Calculated properties

ordered Sn0.5Ge0.25Si0.25(11-20) [R3m], H-terminated 4.2 Å slab / PBEsol / conduction band minimum below the vacuum level: 3.3 eV
MgO(110), film 10.5 angstroms in thickness / r2SCAN+D4 / conduction band minimum below the vacuum level: 2.1 eV [experimental value: MgO (Fm-3m): electron affinity = 1 eV]
rutile SnO2 [P42/mnm], (001) surface, 8.0 Å film / PBEsol / conduction band minimum below the vacuum level: 5.9 eV [experimental value: SnO2 (P42/mnm): electron affinity = 4.3 eV]
Ge2SSe [Pmc21], sheet, 2 layers / rVV10 (remark: doubtful) / conduction band minimum below the vacuum level: 3.5 eV
B2NP(11-20) [R3m], film 7.2 angstroms in thickness / HSE03 / conduction band minimum below the vacuum level: 4.5 eV
ScSbS2Te, free-standing 2D crystal / LDA (remark: doubtful) / conduction band minimum below the vacuum level: 5.0 eV
WSSe [P-3m1], free-standing 2D crystal, 4 layers thick / HSE06 / conduction band minimum below the vacuum level: 4.2 eV
chalcopyrite CuGaSe2 [I-42d], (110) surface, 6.0 Å film / PBE / conduction band minimum below the vacuum level: 4.6 eV [experimental value: CuGaSe2 (I-42d): electron affinity = 4 eV]
CsBiF6(11-20) [R-3], film 12.4 angstroms in thickness / PBE / conduction band minimum below the vacuum level: 6.6 eV
AlN(10-10), film 8.1 angstroms in thickness / PBEsol / conduction band minimum below the vacuum level: 3.1 eV [experimental value: AlN (P63mc): electron affinity = 1.9 eV]
Ga2O3, (100) film, about 12 Å thick / r2SCAN / conduction band minimum below the vacuum level: 4.2 eV
C(110) [Fd-3m], H-terminated 3.8 Å slab / r2SCAN+D3(BJ)-ATM / conduction band minimum below the vacuum level: 0.7 eV
BiSbTe3 [R3m], free-standing 2D crystal, 3 layers thick / r2SCAN (remark: doubtful) / conduction band minimum below the vacuum level: 4.2 eV
BN [P-6m2], free-standing 2D crystal, 2 layers thick / r2SCAN (remark: doubtful) / conduction band minimum below the vacuum level: 1.0 eV [experimental value: BN (cubic, F-43m): electron affinity = -0.3 eV]
α-GeSe [Pnma], free-standing 2D crystal, layer number N = 1 / rev-vdW-DF2 / conduction band minimum below the vacuum level: 3.5 eV [experimental value: GeSe (Pnma): electron affinity = 4.27 eV (ionisation energy less the band gap)]
CdTe, thin (110)-oriented layer, thickness ~9 Å, S replacing the outermost Te atoms / PBE / conduction band minimum below the vacuum level: 4.5 eV
CdZnSeTe(11-20) [R3m], film 4.3 angstroms in thickness / r2SCAN / conduction band minimum below the vacuum level: 3.3 eV
NaMgAs(001) [P4/nmm], film 21.6 angstroms in thickness / HSE03 / conduction band minimum below the vacuum level: 1.8 eV
cubic Ag2O(111) [Pn-3m], film 5.4 angstroms in thickness / HSE06 / conduction band minimum below the vacuum level: 4.3 eV
NaCrS2(11-20) [P-3m1], film 7.0 angstroms in thickness / PBEsol / conduction band minimum below the vacuum level: 4.0 eV
zinc-blende GaN(110) [F-43m], film 6.4 angstroms in thickness / HSE06@PBE / conduction band minimum below the vacuum level: 3.9 eV [experimental value: GaN (P63mc): electron affinity = 4.11 eV]
ordered AlP0.4As0.6(010) [Cm], film 7.9 angstroms in thickness / HSE03 / conduction band minimum below the vacuum level: 4.2 eV
ordered Mg0.5Zn0.5O(11-20) [R-3m], film 7.6 angstroms in thickness / PBE+D3 / conduction band minimum below the vacuum level: 3.9 eV
SnGeC2, sheet / PBEsol / conduction band minimum below the vacuum level: 3.0 eV